Simulation summary

TaWCB (P-6m2, No. 187)
functional: PET-OMAD-S (machine-learned potential)
remark: without LO-TO splitting
highest optical phonon frequency at Γ: 714 cm⁻¹

In₃GaO₆ (R3, No. 146)
functional: HSE06@PBE
calculated minimum vertical band gap: 2.753 eV

AlB5P6 (Cm)
functional: DFT (PBE)
hole conductivity effective mass (directional harmonic mean): 0.307 m_0

ZrTiO₄ (Pmma, No. 51), biaxial ε∥ = -4.5%, (001) plane
functional: DFT (PBEsol)
V/N: 12 Å³/atom

In₄PAsSb₂ (Aem2, No. 39)
functional: DFT (LDA)
energy relative to the I-4 ordering: 1.205 meV atom⁻¹

B2 MgAu (Pm-3m)
functional: DFT (LDA)
V/N: 17 Å³/atom
observed: volume 17.31 Å³/atom (diffraction)

CrSbO₄ (Cmcm, No. 63)
functional: AM05
remark: not the ground state; doubtful: it includes the strain energy of another functional's geometry
E_f: -1.3 eV atom⁻¹

rutile SnO2 (P42/mnm), +0.75% uniaxial strain along [001]
functional: DFT (PBE)
frequency of the lowest Γ-point optical mode (negative values denote imaginary frequencies): 111.5 cm⁻¹

NiAgCo₂ (P4mm, No. 99)
functional: DFT (PBE)
volumetric mass density: 9.347 g/cm^3
average nearest-neighbor distance: 2.489 Å
length of lattice vector a: 2.640 Å
length of lattice vector c: 7.249 Å
mean Co-site bond distance (CN = 12): 2.564 Å

Sn₂GeSiO₈ (I-4, No. 82), biaxial ε∥ = +1.6%, (110) plane
functional: revTPSS
conduction-band effective mass: 0.20 m_0

tetragonal BiOI (P4/nmm, No. 129)
functional: vdW-DF2
calculated minimum vertical band gap: 1.436 eV
observed: smallest direct gap 1.94 eV (298 K, optical absorption)

SiGe (Pmma), +1% biaxial strain in the (001) plane, other dimensions held
functional: GFN1-xTB (tight binding)
strain energy per atom: 2.439 meV atom⁻¹
average in-plane stress (σxx + σyy)/2 (tensile > 0): 1.647 GPa

TaWNb₂P₄ (Amm2, No. 38)
functional: PET-OMat-S (machine-learned potential)
V/N: 16 Å³/atom

CdS (P63mc)
functional: DFT (PBEsol)
volumetric mass density: 4.835 g/cm^3
average nearest-neighbor distance: 2.525 Å
length of lattice vector a: 4.127 Å
length of lattice vector c: 13.46 Å
mean Cd-site bond distance (CN = 4): 2.526 Å
observed: CdS (greenockite, P63mc): density 4.9 g/cm³ (298 K, specific gravity)

Cs₂SnBr₄Cl₂ (I4/mmm, No. 139)
functional: MACE-MPA-0 (machine-learned potential)
E_f: -1.5 eV atom⁻¹

W₂MoS₆ (P3m1, No. 156)
functional: GFN1-xTB (tight binding)
remark: doubtful: it relaxed to a cell whose proportions differ from the given one's by over 8%; without LO-TO splitting
highest optical phonon frequency at Γ: 447 cm⁻¹

InAlSb₂ (P3m1, No. 156), keeping the GaAlSb₂ lattice
functional: DFT (PBEsol)
hole conductivity effective mass (directional harmonic mean): 0.147 m_0

WMo3S3Se5 (P3m1), +3% shear strain between [0001] and [1-100]
functional: PBE+D3(BJ)
strain energy per atom: 1.182 meV atom⁻¹
shearing stress (τ): 0.648 GPa

SnGeSi₁₀ (Cm, No. 8), biaxial ε∥ = +1.2%, (001) plane
functional: DFT (PBEsol)
first-shell Si bond distance (max.): 2.559 Å
perpendicular strain ε⊥ along the (001) normal: -0.585 %

In₃Ga₂P₃As₂ (R3m, No. 160), at a pressure of 2 GPa
functional: DFT (PBEsol)
remark: without LO-TO splitting
highest optical phonon frequency at Γ: 346 cm⁻¹

CdI2-type FeCl₂
functional: DFT (LDA)
V/N: 19 Å³/atom
observed: FeCl2 (R-3m): volume 21.91 Å³/atom (diffraction)

Ge₃Si (P3m1, No. 156), uniaxial strain ε = -1.5% along [0001]
functional: PET-MAD-S 1.6 (machine-learned potential)
frequency of the lowest Γ-point optical mode (negative values denote imaginary frequencies): 70.59 cm⁻¹

FeBiSb (P2₁/c, No. 14)
functional: DFT (PBE)
E_f: 0.1 eV atom⁻¹

Sc3InN4 (C2/m), C2/m order with 42% unlike pairs
functional: DFT (PBEsol)
V/N: 12 Å³/atom

LaYS3 (P3m1)
functional: DFT (PBEsol)
length of lattice vector a: 4.490 Å
length of lattice vector c: 6.878 Å
volumetric mass density: 4.481 g/cm^3
average nearest-neighbor distance: 2.761 Å
minimum first-shell distance around Y: 2.663 Å
first-shell Y bond distance (max.): 2.673 Å

La₂CoCuSb₄ (P-4m2, No. 115)
functional: PET-OMat-S (machine-learned potential)
E_f: -0.7 eV atom⁻¹

Pb₂Zr₂Se₃Te₃ (Amm2, No. 38)
functional: DFT (PBEsol)
V/N: 32 Å³/atom

KLaSn₂O₆ (P4/mmm, No. 123), uniaxial strain ε = -3% along [001]
functional: PBE+D3(BJ)
remark: doubtful
hole conductivity effective mass (directional harmonic mean): 1.716 m_0

Sb₂STe₂ (R3m, No. 160), at a pressure of 3 GPa
functional: PBE+D3(BJ)
V/N: 27 Å³/atom

GaBN₂ (Pmm2, No. 25)
functional: MACE-MPA-0+D3(BJ) (machine-learned potential)
remark: without LO-TO splitting
highest optical phonon frequency at Γ: 1197 cm⁻¹

OsPSb (Pmn2₁, No. 31)
functional: DFT (PBE)
remark: doubtful
hole conductivity effective mass (directional harmonic mean): 0.922 m_0

zinc-blende BP (F-43m, No. 216)
functional: PBE+D3(BJ)
static dielectric constant κ: 9
observed: static permittivity 11 (cubic, 298 K)